Compound, Symmetry, System, observed, Functional, Result
K₃Zn₂F₇, "I4/mmm, tetragonal", -, "a = 4.063, c = 21.22 Å (diffraction)", r²SCAN, lattice constant a 4.054 Å; lattice constant c 21.09 Å; density 3.651 g/cm³; mean distance to the nearest neighbour 2.188 Å
C₃H₆N₈, "P-1, triclinic", under an applied pressure of 0.5 GPa, -, r²SCAN+D3(BJ), lattice constant a 6.098 Å; lattice constant b 6.926 Å; lattice constant c 7.851 Å; density 1.846 g/cm³; mean distance to the nearest neighbour 1.165 Å; shortest distance from C to its first shell of neighbours 1.306 Å